{"compound": "SrMgGe3", "space_group": "Cmcm", "method": "PET-MAD-S 1.6 (machine-learned potential)", "bulk modulus [GPa]": 46}
{"compound": "ordered AlP0.6As0.4", "space_group": "Cm", "method": "DFT (PBEsol)", "energy of formation [eV/atom]": -0.52}
{"compound": "ScPSe", "space_group": "P4/nmm", "system": "As substituting for P, 12.5% As", "method": "HISS", "calculated widest gap near the Fermi level [eV]": 0.592, "calculated gap between filled and empty levels [eV]": 0.592}
{"compound": "Cs12Na4Pb15Sb", "space_group": "Cm", "method": "r2SCAN+rVV10", "calculated gap between filled and empty levels [eV]": 0.000}
{"compound": "ordered Sn0.2Ge0.8Se0.4Te0.6(11-20) surface", "space_group": "R3m", "system": "d_slab = 8.3 Å", "method": "MS-PBEl", "remark": "doubtful: it includes the strain energy of another functional's geometry", "surface energy [J/m2]": 0.18}
{"compound": "ordered ZrGe0.5Si0.5O4", "space_group": "P2/m", "method": "r2SCAN meta-GGA", "static permittivity": 45.7}
{"compound": "ordered Mg0.75Zn0.25O", "space_group": "Imm2", "method": "HSE06 hybrid DFT", "energy of formation [eV/atom]": -2.43}
{"compound": "Pt5Se8Te2", "space_group": "P3m1", "method": "HSE06+D3(BJ)", "density of states within about 0.4 eV of the Fermi level [states/eV per atom]": 0.238}
{"compound": "pyrochlore Nd2Sn2O7", "method": "DFT (PBEsol)", "lattice constant a [Å]": 10.55, "observed": "a = 10.578 Å (polycrystal, X-ray diffraction)"}
{"compound": "HgP2(11-20) surface", "space_group": "P63/mmc", "system": "d_slab = 8.2 Å", "method": "DFT (PBEsol)", "work function [eV]": 4.69}
{"compound": "Mg2Sc3Pd3", "space_group": "P63/mcm", "system": "neutral vacant Sc site, periodic cell with 32 atoms", "method": "r2SCAN meta-GGA", "mean outward shift of the defect site's first shell of neighbours [Å]": 0.018, "largest shift of a host atom [Å]": 0.104}
{"compound": "AcCuTeO6", "space_group": "P312", "system": "(11-20) surface, 5.2 Å film", "method": "DFT (PBEsol)", "ionization energy [eV]": 6.51}
{"compound": "Mn3Co5", "space_group": "Pmm2", "method": "v2-sregTM", "remark": "doubtful", "net moment [μB/atom]": 0.70}
{"compound": "montroydite (HgO)", "space_group": "Pnma", "system": "Bi substituting for Hg, x_Bi = 12.5%", "method": "r2SCAN+D3(BJ)", "remark": "doubtful", "mean distance from the doped site to its 2 nearest neighbours [Å]": 2.208}
{"compound": "Ga2Al3As5", "space_group": "Cm", "method": "r2SCAN+D3(BJ)", "energy of formation [eV/atom]": -0.54}
{"compound": "MnAu3(100) surface", "space_group": "I4/mmm", "system": "d_slab = 4.0 Å", "method": "HSE06 hybrid DFT", "net moment [μB/atom]": 1.18}